Computed values

CeRb₃S₆Y₂ (#12)
functional: HSE06 hybrid DFT
computed energy band gap: 2.95 eV

CsI₃ (#62)
functional: HSE06 hybrid DFT
computed energy band gap: 2.66 eV
experimental value: band gap = 1.79 eV (single crystal)

Br₅In₃Sn (#19)
functional: HSE06 hybrid DFT
computed energy band gap: 2.65 eV

C₄H₇NO₂S (#19)
functional: HSE06 hybrid DFT
computed energy band gap: 5.85 eV

In₂O₅Ti (#62)
functional: GW (G₀W₀@r2SCAN)
computed energy band gap: 3.80 eV

Ba₃FSb₂ (#63)
functional: HSE06 hybrid DFT
computed energy band gap: 0.00 eV

KLaTeSe (R3m)
functional: HSE06 hybrid DFT
computed energy band gap: 2.37 eV

Ba3Y2Cu2PtO10 (C2/m)
functional: HSE06 hybrid DFT
computed energy band gap: 3.48 eV

euclase (AlBeHO₅Si)
functional: HSE06 hybrid DFT
computed energy band gap: 7.52 eV

Au₃La (#225)
functional: HSE06 hybrid DFT
computed energy band gap: 0.00 eV

C₃₀H₁₆Cl₂CuN₄O₄ (#2)
functional: HSE06 hybrid DFT
computed energy band gap: 2.37 eV

Ge₂RbSr (#63)
functional: HSE06 hybrid DFT
computed energy band gap: 0.00 eV